Simulation summary

When YAsO4 (I41/amd) is measured, the highest zone-centre phonon is 896 cm⁻¹ (Raman). When chernovite-(Y) (YAsO₄) is calculated with PBEsol (remark: without LO-TO splitting), the highest zone-center phonon frequency is 863 cm⁻¹.
We ran PBEsol on Al₂CuIr [No. 123] (remark: without LO-TO splitting) and found that its highest zone-center phonon frequency is 341 cm⁻¹.
We ran PET-OMAD-S (machine-learned potential) on KLaS2 [R-3m] (+1.5% biaxial strain in the (0001) plane) (remark: without LO-TO splitting) and found that its highest zone-center phonon frequency is 216 cm⁻¹.
We ran LDA on B2 CoAl [Pm-3m] (remark: without LO-TO splitting) and found that its highest zone-center phonon frequency is 348 cm⁻¹.
In experiments on BP (zinc blende, F-43m) at ambient pressure, the highest zone-centre phonon is 794 cm⁻¹ (300 K, Raman scattering). When wurtzite BP [P63mc] (at 8 GPa) is calculated with PET-OMAD-S (machine-learned potential) (remark: without LO-TO splitting), the highest zone-center phonon frequency is 824 cm⁻¹.
Experimentally, MgS (Fm-3m) has a highest zone-centre phonon of 240 cm⁻¹ (infrared spectroscopy). We ran PBEsol on wurtzite MgS [P63mc] (remark: without LO-TO splitting) and found that its highest zone-center phonon frequency is 339 cm⁻¹.
When PtGa [P213] is calculated with PET-OMAD-S (machine-learned potential) (remark: without LO-TO splitting), the highest zone-center phonon frequency is 223 cm⁻¹.
We ran PBEsol on D022 Pd₃Nb [No. 139] (remark: without LO-TO splitting) and found that its highest zone-center phonon frequency is 210 cm⁻¹.
When MoZrN [No. 156] is calculated with r2SCAN (remark: without LO-TO splitting), the highest zone-center phonon frequency is 540 cm⁻¹.
When hcp Ag [P63/mmc] is calculated with PBE (remark: without LO-TO splitting), the highest zone-center phonon frequency is 157 cm⁻¹.
We ran PBEsol on GaBP2 [P-4m2] (remark: without LO-TO splitting) and found that its highest zone-center phonon frequency is 696 cm⁻¹.
We ran EAM (force field) on Mo₂Ti [No. 139] (remark: without LO-TO splitting) and found that its highest zone-center phonon frequency is 273 cm⁻¹.